Calculated properties

| Formula | Space group | Case | measured | Functional | Remark | Result |
|---|---|---|---|---|---|---|
| defect chalcopyrite HgGa2Se4 | I-4 | +1.5% uniaxial strain along [001], other dimensions held | - | DFT (LDA) | - | m_e* 0.09 m_e |
| TaGe | F-43m, No. 216 | - | - | DFT-PBEsol | - | density 8.682 g/cm³; mean NN distance 2.507 Å; length of lattice vector a 5.789 Å; mean bond length between the Ta site and its 4 nearest neighbours 2.507 Å |
| BiIn2GaO6 | R3 | - | - | DFT-r2SCAN | - | m_e* 0.51 m_e |
| Ca3Mn2O7 | Cmcm, No. 63 | ε_biax = -1.2% in the (001) plane | Ca3Mn2O7 (Cmcm): a = 19.37, b = 5.27, c = 5.27 Å (diffraction, on the paper's own axes) | DFT-PBEsol | - | length of lattice vector a 18.72 Å; unit-cell parameter b 5.259 Å; c lattice constant 5.260 Å; density 4.387 g/cm³; mean NN distance 1.965 Å; minimum first-shell distance around Mn 1.859 Å |
| MgZnPI | - | freestanding sheet, uniaxial strain of +3% in the sheet plane, transverse to the shortest primitive vector, no Poisson relaxation | - | DFT (LDA) | doubtful | ionization energy 3.41 eV |
| K2NaMnAs2 | Ibam | - | - | DFT-PBE | - | net magnetization 0.67 μB per atom |
| BiSbSeTe2 | Imm2 | +2.25% uniaxial strain along [100] | - | DFT-PBE | - | D(E) averaged from about 0.2 eV below to about 0.2 eV above E_F 0.637 states/eV per atom; total energy per atom referenced to zero strain 0.508 meV/atom; σ_uniaxial (tensile > 0) 0.363 GPa |
| IrPtCoAl3 | P4mm, No. 99 | - | - | DFT-PBE | doubtful: the average over energy may be far from the value at the Fermi level itself, and can even change the other way | D(E) averaged from about 0.2 eV below to about 0.2 eV above E_F 0.390 states/eV per atom |
| CdZnO2 | Cm, No. 8 | ε_biax = -4.5% in the (001) plane | - | DFT-r2SCAN | - | computed E_gap 0.34 eV |
| BePbF4 | Pnma | at 0.5 GPa | - | HSE06@PBE | - | computed smallest direct gap 6.620 eV |
| hexagonal-diamond Ge | P63/mmc | +3% shear strain between [1-100] and [0001] | - | GFN1-xTB (tight binding) | - | frequency of the lowest Γ-point optical mode (negative values denote imaginary frequencies) 49.16 cm^-1 |
| SiGe5N8 | Pm, No. 6 | ε_biax = +3% in the (001) plane | - | DFT-PBE | - | length of lattice vector a 8.310 Å; unit-cell parameter b 3.184 Å; c lattice constant 7.995 Å; density 4.621 g/cm³; mean NN distance 1.844 Å; minimum first-shell distance around Ge 1.853 Å |
| Si2GeSn | Pm | +4.5% biaxial strain in the (010) plane | - | DFT-PBE | - | distance from silicon to the furthest atom in its first coordination sphere 2.764 Å; out-of-plane strain ε_⊥ for the (010) orientation -2.054 % |
| WMoTe4 | - | freestanding sheet | - | DFT-PBE | - | computed E_gap 1.17 eV |
| NbMo | Pm-3m, No. 221 | - | - | DFT-PBEsol | - | mean atomic volume 16.3 A^3/atom |
| aktashite (Cu6Hg3As4S12) | - | +3% uniaxial deformation along [0001] | - | DFT (LDA) | - | computed smallest direct gap 0.242 eV |